Calculated properties

At the PBE level, NbWCo6 (No. 187) (spins ferromagnetic) shows a total magnetic moment per atom of 0.24 Bohr magnetons per atom.

According to RPBE, PVO3 (No. 99) (at 5 GPa) has a total magnetic moment per atom of 0.24 Bohr magnetons per atom.

At the PBEsol level, HfTi2VO8 (P2) (+0.8% biaxial strain in the (010) plane) shows a total magnetic moment per atom of 0.08 Bohr magnetons per atom.

According to r2SCAN, ilmenite-type MgMnO3 has a total magnetic moment per atom of 0.60 Bohr magnetons per atom.

At the HSE06 level, TaTi2NbO8 (No. 47) shows a total magnetic moment per atom of 0.17 Bohr magnetons per atom.

At the PBE level, VCrSe2 (No. 12) (+1% biaxial strain in the (001) plane) shows a total magnetic moment per atom of 0.00 Bohr magnetons per atom.

According to r2SCAN, LiMnNbO4 (P4322) has a total magnetic moment per atom of 0.00 Bohr magnetons per atom.

According to LDA, hexagonal MnPtGa (spins alternating (0001) planes) has a total magnetic moment per atom of 0.00 Bohr magnetons per atom. When MnPtGa (Ni2In type, P63/mmc) is measured, the saturation moment per atom is 1.05 μB (powder, magnetometry).

According to SCAN, CoNiCu (No. 156) has a total magnetic moment per atom of 0.82 Bohr magnetons per atom.

At the revPBE level, CsTiBr3 (P63/mmc) shows a total magnetic moment per atom of 0.30 Bohr magnetons per atom.

At the PBEsol level, CePd2Ga2 (No. 129) (-1.5% biaxial strain in the (110) plane) shows a total magnetic moment per atom of 0.14 Bohr magnetons per atom.

According to PBE, Ta3Hf2CrSb2 (No. 6) has a total magnetic moment per atom of 0.13 Bohr magnetons per atom.